According to PBEsol, zinc-blende CdTe (F-43m) (+1.2% uniaxial strain along [001]) has an atomic volume of 33.9 A^3/atom. When unstrained CdTe (F-43m) is measured, the volume is 34.01 Å³/atom (diffraction).